formula & symmetry & system & functional & remark & result & measured \\
\hline
YTiNbIr$_{2}$ & I$\bar{4}$m2, tetragonal & - & MS-B86bl & - & E$_{form}$ -0.7 eV atom⁻¹ & - \\
rock-salt AlN & - & - & DFT-PBEsol & - & G$_{H}$ 227.0 GPa; isotropic Young's modulus in the Voigt–Reuss–Hill (VRH) scheme 528.6 GPa; stiffness matrix element C11 452.7 GPa; stiffness matrix element C12 167.3 GPa; stiffness matrix element C44 309.8 GPa; Poisson's ratio (Voigt–Reuss–Hill average) 0.164 & AlN (P63mc): shear modulus 130.8 GPa, Young's modulus 320 GPa (ceramic), Poisson's ratio 0.234 (polycrystal, ultrasonic) \\
Ga$_{5}$As$_{4}$Bi & Imm2, orthorhombic & - & DFT-PBEsol & - & lowest optical-branch frequency at the BZ center (negative for an imaginary mode) 35.40 cm^-1 & - \\
AgCuHgPbSe$_{4}$ & I$\bar{4}$, tetragonal & - & BEEF-vdW & - & density of electronic states g(E) within roughly 0.2 eV on either side of the Fermi level 0.326 states/eV per atom & - \\
SrCa$_{2}$Zn$_{2}$ & Cmmm, orthorhombic & - & DFT-PBEsol & - & length of lattice vector a 4.424 angstrom; unit cell dimension b 16.26 angstrom; c 4.229 angstrom; mass density 3.260 g/cm³; mean nearest-neighbor separation 2.950 angstrom & - \\
Cs3CuF6 & P-1 & at 4 GPa & DFT-PBEsol & - & average volume per atom 18 A^3/atom & - \\
ZnInF$_{6}$ & R$\bar{3}$, rhombohedral & shear strain of +5.4% between the [0001] and [1$\bar{1}$00] directions & PET-MAD-S 1.6 (machine-learned potential) & - & lowest optical-branch frequency at the BZ center (negative for an imaginary mode) 121.8 cm^-1 & - \\
FrTl2NbS4 & I-42m & +1.6% uniaxial strain along [110], other dimensions held & DFT-PBEsol & - & calculated E$_{g}$^dir 2.426 eV & - \\
ZrRhPdAl & I$\bar{4}$m2, tetragonal & - & MS1 & doubtful: it includes the strain energy of another functional's geometry & E$_{form}$ -1.0 eV atom⁻¹ & - \\
KIF & I4/mmm & - & DFT (r2SCAN) & - & E$_{form}$ -2.0 eV atom⁻¹ & - \\
GaAl$_{2}$As$_{3}$ & Immm, orthorhombic & - & GFN1-xTB (tight binding) & - & bulk elastic modulus 81 GPa & - \\
Sc$_{5}$N$_{4}$ & R$\bar{3}$m, rhombohedral & - & HSE06+D3(BJ) & - & E$_{form}$ -2.0 eV atom⁻¹ & - \\
CdHg$_{3}$SeTe$_{3}$ & Amm2, orthorhombic & - & DFT-PBEsol & - & lowest optical-branch frequency at the BZ center (negative for an imaginary mode) 16.13 cm^-1 & - \\
In$_{3}$Al$_{2}$P$_{4}$Sb & R3m, rhombohedral & - & DFT (r2SCAN) & doubtful & c-axis lattice thermal conductivity at room temperature 22.69 W m-1 K-1 & - \\
AlGaSnI$_{6}$ & R3, rhombohedral & uniaxially strained by +1% along [1$\bar{1}$00], zero transverse strain & r2SCAN50 & - & calculated E$_{g}$^dir 5.038 eV & - \\
InScTe & P4/nmm & - & hybrid DFT (HSE06) & - & density of electronic states g(E) within roughly 0.4 eV on either side of the Fermi level 0.503 states/eV per atom & - \\
epsilon-InSe & P-6m2 & +2.4% uniaxial strain along [0001] & rVV10 & - & energy relative to the unstrained structure 1.538 meV atom⁻¹; uniaxial stress σ (positive in tension) 0.603 GPa & - \\
Ga$_{5}$AlPAs$_{5}$ & P3m1, trigonal & - & DFT-PBEsol & doubtful & c-axis lattice thermal conductivity at room temperature 21.27 W m-1 K-1 & - \\
In$_{2}$Ga$_{4}$AsP$_{3}$BiSb & C2, monoclinic & - & DFT (r2SCAN) & - & mass density 5.450 g/cm³; mean nearest-neighbor separation 2.487 angstrom; length of lattice vector a 5.863 angstrom; unit cell dimension b 17.85 angstrom; c 5.866 angstrom; conventional unit cell angle β 90.58 deg & - \\
CuAgAl$_{2}$Te$_{4}$ & I$\bar{4}$, tetragonal & - & DFT-PBEsol & - & calculated energy gap 1.1 eV & - \\
AgPdO2 & Pmmm & - & r2SCAN+rVV10 & - & density of electronic states g(E) within roughly 0.2 eV on either side of the Fermi level 0.403 states/eV per atom; average v$_{F}$ 3.384 10⁵ m/s & - \\
Pt$_{3}$S$_{2}$Se$_{4}$ & Cm, monoclinic & - & r2SCAN+D3(BJ) & - & average volume per atom 20 A^3/atom & - \\
BaPdCdGa & R3m, rhombohedral & - & PET-OMAD-S (machine-learned potential) & - & average volume per atom 26 A^3/atom & - \\
ScNbO$_{4}$ & C2/m, monoclinic & - & DD-RSH-CAM & - & calculated energy gap 6.3 eV & ScNbO4 (monoclinic wolframite-type, P2/c): band gap 4.8 eV (powder, UV-vis diffuse reflectance) \\